Simulation summary

rhombohedral NaSc(SO4)2 [R3, No. 146] was studied in HSE06, where its calculated least direct gap equals 6.85 eV.
When ZrO2 (monoclinic, P21/c) is measured, the smallest direct gap is 5.3 eV (electron energy loss spectroscopy). When ZrO2 (phase not stated) is measured, the density is 6.1 g/cm³ (ceramic, approximate value). cotunnite-type ZrO2 [Pnma, No. 62] was studied in PBE0, where its calculated least direct gap equals 5.25 eV and its density equals 6.82 g/cm³.
Within HSE06, TlAuZrTe3 [Cmc21] is found to have a calculated least direct gap of 0.72 eV.
monoclinic GaSe2 [P2_1, No. 4] was studied in r2SCAN+D4, where its calculated least direct gap equals 1.51 eV.
Within HSE06, CsAu(OH)2 [P1] is found to have a calculated least direct gap of 5.09 eV and a calculated band gap with spin-orbit coupling of 4.66 eV.
double perovskite Cs2AgSbCl6 [Fm-3m] was studied in HSE06, where its calculated least direct gap equals 3.29 eV, its calculated band gap with spin-orbit coupling equals 2.24 eV, its density equals 3.74 g/cm³ and its energy above competing phases equals 4 meV/atom.
tetragonal LaTaF8 [P422, No. 89] was studied in r2SCAN, where its calculated least direct gap equals 5.21 eV.
orthorhombic NaBi(IO3)4 [P2_12_12, No. 18] was studied in HSE06, where its calculated least direct gap equals 4.20 eV and its calculated band gap with spin-orbit coupling equals 3.67 eV.
cubic Cs2Pb2O3 [I2_13, No. 199] was studied in HSE06, where its calculated least direct gap equals 2.51 eV.
In experiments on ZnCo2O4 (Fd-3m), the band gap is 1.3 eV (film, x-ray photoemission and absorption with optical spectroscopy). spinel ZnCo2O4 was studied in r2SCAN+U, where its calculated least direct gap equals 2.69 eV.
rhombohedral LiSnP [R-3m, No. 166] was studied in HSE06, where its calculated least direct gap equals 1.94 eV.
Within HSE06, cubic NaBrO3 [P2_13, No. 198] is found to have a calculated least direct gap of 6.35 eV.
Within HSE06, CaBe2N2 [P-3m1] is found to have a calculated least direct gap of 4.25 eV, a density of 3.16 g/cm³ and an energy above competing phases of 89 meV/atom.
monoclinic TiSn6F16 [C2/c, No. 15] was studied in HSE06, where its calculated least direct gap equals 3.55 eV.
tetragonal LiSiBO4 [I-4, No. 82] was studied in HSE06, where its calculated least direct gap equals 9.04 eV.
monoclinic NaBeF3 [C2/c, No. 15] was studied in HSE06, where its calculated least direct gap equals 9.64 eV.
Within HSE06, Tl2MoSe4 [I-42m] is found to have a calculated least direct gap of 1.96 eV.
Experimentally, SnS2 (CdI2 type, P-3m1) has a smallest direct gap of 2.88 eV (single crystal, forbidden direct transitions, optical absorption). Within HSE06, hexagonal SnS2 [P6_3/mmc, No. 194] is found to have a calculated least direct gap of 2.53 eV.
monoclinic TlGeCl3 [P2_1/m, No. 11] was studied in HSE06, where its calculated least direct gap equals 4.01 eV.
Within HSE06, trigonal NaAgPdCl6 [P312, No. 149] is found to have a calculated least direct gap of 1.25 eV.
LiAgI2 [Pmc21] was studied in r2SCAN+rVV10, where its calculated least direct gap equals 2.98 eV.
Na2BeSiO4 [I-4] was studied in HSE06, where its calculated least direct gap equals 6.85 eV and its density equals 2.89 g/cm³.
trigonal AgBiTeI2 [P3m1, No. 156] was studied in HSE06, where its calculated least direct gap equals 1.09 eV.
rhombohedral Ca2PI [R-3m, No. 166] was studied in HSE06, where its calculated least direct gap equals 2.68 eV.
Within r2SCAN+rVV10, trigonal AgScTe2 [P-3m1, No. 164] is found to have a calculated least direct gap of 1.09 eV.
tetragonal Zr2CoIrBi2 [P-4m2, No. 115] was studied in HSE06, where its calculated least direct gap equals 1.35 eV.
Within HSE06, orthorhombic GaTeF [Pnnm, No. 58] is found to have a calculated least direct gap of 3.05 eV.
GeSi [Pmma] was studied in HSE06, where its calculated least direct gap equals 0.98 eV.
Within HSE06, monoclinic RbPtBr3 [C2/m, No. 12] is found to have a calculated least direct gap of 2.84 eV.
orthorhombic Pb2ScF7 [Immm, No. 71] was studied in HSE06, where its calculated least direct gap equals 5.33 eV.
orthorhombic Rb2CS3 [Fmm2, No. 42] was studied in HSE06, where its calculated least direct gap equals 2.71 eV.
Within HSE06, orthorhombic CsAlCl4 [Pnma, No. 62] is found to have a calculated least direct gap of 6.98 eV.